Computed values

formula; symmetry; system; theory; remark; ionization energy [eV]; experiment
TiO2(B); -; (100) surface plane, film 11.6 angstroms in thickness; PBE+U; -; 5.91; TiO2 (anatase, I41/amd): ionisation energy 7.3 eV (valence band maximum relative to vacuum)
Ta2O5(010) surface; Cmmm, #65; film 13.0 angstroms in thickness; GGA-PBEsol; -; 5.64; -
ScSbSe2Te; R3m, #160; isolated sheet, 2-layer; optB88-vdW; doubtful; 6.49; -
Sb2Te3; R-3m; sheet, 3 layers; HSE06 hybrid DFT; -; 4.73; -
ordered Ba0.5Sr0.5O(11-20) surface; R-3m, #166; film 5.7 angstroms in thickness; GGA-PBE; -; 2.62; -
rock-salt NaF; Fm-3m; (110) surface, 11.3 Å film; RPBE; -; 5.80; -
alpha-GeS; -; isolated sheet, 2-layer; HSE06@PBE; -; 5.23; GeS (orthorhombic (GeS-type, Pnma)): ionisation energy 5.7 eV (photoemission)
In3Al2NAs4(010) surface; R3m, #160; film 8.1 angstroms in thickness; MS2; -; 5.28; -
Hf2ZrSe6; C2/m, #12; isolated sheet, 2-layer; rev-vdW-DF2; -; 5.70; -
Tl2TiF6; P-3m1; (11-20) surface, 8.8 Å film; r2SCAN meta-GGA; -; 8.01; -
MgHgSeTe(11-20) surface; R3m, #160; film 4.4 angstroms in thickness; r2SCAN meta-GGA; -; 5.78; -
zinc-blende Si0.5Ge0.5(110) surface; -; 7.9 Å film with H-terminated surfaces; revTPSS; -; 4.68; -